DFT results

Formula & Case & Theory & Remark & Result & measured \\
\hline
rock-salt barium selenide & - & r²SCAN & - & volume 36.7 Å³ per atom & volume 35.94 Å³/atom (diffraction) \\
GaSbSeTe2 & 2D sheet & PBEsol & doubtful & electron affinity 5.13 eV & - \\